DFT results

InN3Sc2 (space group Immm)
functional: DFT-PBEsol
computed band gap: 1.07 eV

TiNbGe4 (space group F222), (110) surface, 6.5 Å film
functional: DFT-PBEsol
computed band gap: 0.00 eV

AsGa2N (space group R3m), (11-20) slab, t_film = 3.6 Å
functional: DFT-PBEsol
computed band gap: 2.03 eV

CoFe (space group P2_1/m)
functional: WC
computed band gap: 0.00 eV
experiment: CoFe (phase not stated): band gap 0 eV (metallic, no gap)

BaCsI3 (space group Pnma)
functional: HSE06@PBE
computed band gap: 4.71 eV

CuPt-ordered AlAs2Ga (space group R3m), (11-20) slab, t_film = 8.1 Å
functional: PBE+D3(BJ)
computed band gap: 1.12 eV

AsBaPt (space group P2_13), (001) slab, t_film = 6.8 Å
functional: DFT-PBE
computed band gap: 0.00 eV

B5GaIn2N8 (space group Pm)
functional: DFT-PBEsol
computed band gap: 0.85 eV

Tl2AlInSe4 (space group I-42m)
functional: rev-vdW-DF2
computed band gap: 0.61 eV

CuO2Ti (space group R-3m), (11-20) slab, t_film = 5.8 Å
functional: DFT-PBEsol
computed band gap: 0.00 eV

zinc-blende silicon carbide
functional: PBE0
computed band gap: 3.01 eV
experiment: band gap 2.4 eV (3C, 300 K)

lonsdaleite germanium, (11-20) slab, H-terminated 8.0 Å slab
functional: DFT-r2SCAN
computed band gap: 1.71 eV

NbScSe2Te2 (space group Pmn2_1), two-dimensional structure, 2-layer-thick film
functional: rVV10
computed band gap: 0.00 eV

BrINbO (space group C2), two-dimensional structure, 1-layer
functional: DFT-HSE06
computed band gap: 1.88 eV

Al3As4In2Sb (space group R3m), (11-20) slab, t_film = 4.3 Å
functional: DFT-PBE
computed band gap: 1.68 eV

Ru (ruthenium metal), (0001) slab, t_film = 12.9 Å
functional: PBEsol+SOC
computed band gap: 0.00 eV
experiment: bulk Ru (P63/mmc): band gap 0 eV (a metal, no gap)

MgGeO3 (magnesium metagermanate) (space group C2/m)
functional: PBE0@PBE
computed band gap: 5.46 eV
experiment: MgGeO3 (Pbca): optical gap 5.68 eV (polycrystal, 295 K, diffuse reflectance)

InS (indium monosulfide) (space group P6_3/mmc), two-dimensional structure, 1-layer
functional: HSE06@PBE
computed band gap: 2.64 eV
experiment: bulk InS (Pnnm): band gap 1.9 eV (single crystal, 300 K, optical measurements)

stishovite (silicon dioxide)
functional: DFT-HSE06
computed band gap: 7.62 eV
experiment: optical gap 8.75 eV (single crystal, 290 K, optical absorption threshold)

Co3Ru (space group P6_3/mmc)
functional: DFT-r2SCAN
computed band gap: 0.00 eV

AlAs3Ga4P2 (space group R3m)
functional: DFT-HSE06
computed band gap: 1.83 eV

BiSbY2 (space group P4/mmm)
functional: HSEsol
remark: doubtful: the step to a band edge, which was taken from another method's bands, may not hold here
computed band gap: 0.00 eV

Al3AsP2 (space group Imm2), (010) slab, t_film = 5.9 Å
functional: DFT-PBE
remark: doubtful: the gap is so narrow that the bands may be crossed or inverted
computed band gap: 0.14 eV

tetragonal hafnia
functional: HSE06@PBE
computed band gap: 6.47 eV
experiment: HfO2 (phase not stated): band gap 6.0 eV